Simulation summary

According to GW (G0W0@r²SCAN), SrBi2O6 (P-31m) has a calculated direct band gap of 3.118 eV and an optical transition energy (median) of 9.004 eV.

According to r²SCAN, Cd4As3P5 (P1) has an atomic volume of 25 Å³ per atom.

According to r²SCAN+D3(BJ), AuPO2 (Pm) has an average distance from the O site to the atoms in its nearest-neighbour shell of 1.615 angstrom.

At the SevenNet-l3i5 (machine-learned potential) level, beta-mercuric sulfide (+1.2% uniaxial strain along [110]) shows an atomic volume of 27 Å³ per atom. In experiments on unstrained HgS (F-43m), the volume is 25.05 Å³/atom (diffraction).

According to LDA, cadmium metaborate (I4/m) (-3.6% uniaxial strain along [001], other dimensions held) has an effective mass of electrons of 0.59 m₀.

At the HSE level, W3Co3Al2 (R32) shows a mean density of states in a window of roughly ±0.2 eV centred on EF of 0.609 states/eV per atom.

At the GGA-PBEsol level, vanadium monotelluride (Cmcm) (-1.2% uniaxial strain along [100]) shows an elastic strain energy of 0.993 meV per atom and an applied uniaxial stress (σ > 0 for tension) of -1.239 GPa.

According to LDA, carbon dioxide (Pa-3) (at 4 GPa) (remark: doubtful) has a directional harmonic mean hole mass ⟨1/mh*⟩⁻¹ of 2.875 m₀.